Calculated properties

cementite-type Ni3C by r2SCAN => volume 9.1 Å³/atom
BaSr2Ca3 (P4/mmm), (100)-plane biaxial strain: -1% by r2SCAN => volume 51.1 Å³/atom
La4PdO7 (C2/m), under uniaxial strain of -1% in the [001] direction by HSE06 => volume 15.3 Å³/atom; vs experiment: unstrained La4PdO7 (C2/m): volume = 15.51 Å³/atom (diffraction)
delafossite YCuO2 (R-3m), (0001)-plane biaxial strain: +2% by HSE06 => volume 15.8 Å³/atom
Rb2Si3Te5 (C2/m) by vdW-DF-cx => volume 34.5 Å³/atom
LaIrPb2 (Cmcm) by PET-OMat-S (machine-learned potential) => volume 27.6 Å³/atom
Mo4Au3O12 (Im-3), (001)-plane biaxial strain: +1% by r2SCAN => volume 12.1 Å³/atom
Sr5Bi2OSe (P4/mmm) by MACE-MPA-0 (machine-learned potential) => volume 32.4 Å³/atom
chalcopyrite ZnGeAs2 by HSE06 => volume 22.7 Å³/atom; vs experiment: volume = 22.40 Å³/atom (diffraction)
Pd2Ni (P-3m1) by PET-OMat-S (machine-learned potential) => volume 14.0 Å³/atom
PdSe2 (Pa-3), at 15 GPa by r2SCAN+SOC => volume 17.9 Å³/atom; vs experiment: PdSe2 (Pbca) at ambient pressure: volume = 21.20 Å³/atom (diffraction)
SrCu2GeS4 (P3221), under uniaxial strain of +1.5% in the [11-20] direction by HSE06 => volume 21.1 Å³/atom; vs experiment: unstrained SrCu2GeS4 (P32): volume = 20.81 Å³/atom (diffraction)